compound  space group  system  theory  remark  result  experiment
magnesium sulfide  #217  -  DFT (r2SCAN)  -  computed E_g 3.94 eV  -
La3BiO  #166  S substituting for O (SO), on 1 of 9 sublattice sites  hybrid DFT (HSE06)  -  D(E) averaged from about 0.4 eV below to about 0.4 eV above E_F 0.868 states/eV per atom  -
Ti2MnRh2AuAl2  #115  -  hybrid DFT (HSE06)  -  D(E) averaged from about 0.4 eV below to about 0.4 eV above E_F 0.258 states/eV per atom  -
(100)-oriented Ag2InGaTe4 surface  #121  thickness t = 15.7 Å  r2SCAN+D3(BJ)-ATM  -  ionization potential 4.75 eV  -
Mg2Au2Ag  #127  In substituting for Ag (InAg), on 1 of 8 sublattice sites  DFT-PBEsol  -  D(E) averaged from about 0.4 eV below to about 0.4 eV above E_F 0.295 states/eV per atom  -
In2SnBi2  #12  Cd substituting for In (CdIn) (2-fold site), on 1 of 12 sublattice sites  DFT (LDA)  doubtful  D(E) averaged from about 0.4 eV below to about 0.4 eV above E_F 0.438 states/eV per atom  -
Ta16AgAu  C2/m  -  PET-OMat-S (machine-learned potential)  -  compression modulus 185 GPa  -
WMo3S2Se6  #6  Cr substituting for Mo (CrMo) (site 2 of 3), on 1 of 6 sublattice sites  r2SCAN+rVV10  -  cell parameter a 5.638 Å; unit cell dimension b 3.259 Å; lattice constant c 12.97 Å; doped-site bond distance d_avg, averaged over the 6 nearest neighbours 2.443 Å; change in average atomic volume -0.949 %  -
neodymium phosphide  #225  -  hybrid DFT (HSE06)  doubtful  largest atomic spin magnetic moment 2.850 Bohr magnetons  ordered moment = 1.83 μB (for Nd, by neutron diffraction, on a powder)
B5N2P2As  #119  -  PET-OMAD-S (machine-learned potential)  -  arithmetic mean of the Voigt and Reuss shear moduli 147.3 GPa; Young's modulus (Voigt–Reuss–Hill average) 354.6 GPa; elastic constant C11 377.0 GPa; elastic constant C12 69.21 GPa; elastic constant C13 131.5 GPa; elastic constant C33 383.0 GPa  -
(010)-oriented TiVO4 surface  #44  thickness t = 5.6 Å  SOGGA  -  largest atomic spin magnetic moment 0.843 Bohr magnetons  -
cubic magnesium hexafluorozirconate  -  vanadium substituting for Zr, on 1 of 4 sublattice sites  DFT (r2SCAN)  -  computed widest band gap in the vicinity of the Fermi level 3.548 eV; computed HOMO-LUMO energy gap ΔE_HL 0.000 eV  -
β-RbCrCl3  C2/m  (100) surface, 12.0 Å film  DFT-PBEsol  not the ground state  ionization potential 3.24 eV  -
(100)-oriented MgAg2TiS4 surface  #82  thickness t = 14.1 Å  DFT-PBEsol  -  computed E_g 1.06 eV  -
Mg2HgZnS4  #121  -  HSEsol  -  cell volume per atom 22.1 Å^3/atom  -
Fr2LaAgBr6  #225  neutral La self-interstitial (La_i), cell size N_atoms = 40  hybrid DFT (HSE06)  -  computed widest band gap in the vicinity of the Fermi level 2.639 eV; computed HOMO-LUMO energy gap ΔE_HL 0.745 eV; total magnetization of the cell 3 Bohr magnetons; largest atomic spin magnetic moment 0.880 Bohr magnetons  -
PdNiSn  P21/m  (100) surface, 7.7 Å film  hybrid DFT (HSE06)  -  WF 4.34 eV  -
(10-10)-oriented MgLaCu surface  #189  thickness t = 19.8 Å  hybrid DFT (HSE06)  -  D(E) averaged from about 0.2 eV below to about 0.2 eV above E_F 0.810 states/eV per atom  -
A-type terbium(III) oxide  -  -  hybrid DFT (HSE06)  -  largest atomic spin magnetic moment 5.913 Bohr magnetons  -
InAlAsSb  Pmn21  (110) surface, 3.7 Å film  optB86b-vdW  -  electron affinity 3.76 eV  -
(10-10)-oriented MgRuAs surface  #189  thickness t = 17.3 Å  DFT-PBEsol  -  surface energy per unit area 1.49 J/m2  -
Zr5S2  C2/c  (001) surface, 6.4 Å film  r2SCAN+SOC  -  D(E) averaged from about 0.2 eV below to about 0.2 eV above E_F 0.742 states/eV per atom  -
Ta5Ni4P4  #2  Al substituting for Ni (AlNi), on 1 of 8 sublattice sites  DFT (r2SCAN)  -  energy of substitution 0.93 eV  -
(110)-oriented MgRuRhSi surface  #216  thickness t = 10.5 Å  r2SCAN+SOC  doubtful: it includes the strain energy of another functional's geometry  surface energy per unit area 1.90 J/m2  -
La2Pd6Al  -  (10-10) film, ~10 Å thick, indexed on the ordered crystal's axes, outermost La replaced by Lu  mBEEF  -  WF 3.75 eV  -
Ag3SiTe4  I-42m  Br substituting for Te, 1 in 16  HSE03  -  D(E) averaged from about 0.4 eV below to about 0.4 eV above E_F 0.438 states/eV per atom  -
Hf3ZrS6Se2  #156  neutral S vacancy (VS) (site 5 of 6), cell size N_atoms = 36  r2SCAN+D3(BJ)  -  average outward movement of the atoms coordinating the defect site 0.306 Å; greatest distance moved by any host atom 0.326 Å  -
MnSnS4  P2/m  sheet, 3 layers  rVV10  -  average distance from each atom to its closest neighbor 2.427 Å; thickness t measured between outermost atomic centres 13.94 Å; avg. interlayer spacing 5.545 Å  -
InVO4  Cmcm  Ga substituting for V, 1 in 6  DFT (r2SCAN)  -  total magnetization of the cell 2 Bohr magnetons; largest atomic spin magnetic moment 0.790 Bohr magnetons  -
(110)-oriented MoMnFeAl surface  #216  thickness t = 8.2 Å  DFT (r2SCAN)  doubtful  surface energy per unit area 2.22 J/m2  -
(100)-oriented LaRuGe3 surface  #107  thickness t = 8.8 Å  SG4  -  D(E) averaged from about 0.2 eV below to about 0.2 eV above E_F 0.507 states/eV per atom  -
Pt2Pd  #139  neutral Pt vacancy (VPt), cell size N_atoms = 27  DFT (LDA)  -  D(E) averaged from about 0.4 eV below to about 0.4 eV above E_F 1.552 states/eV per atom  -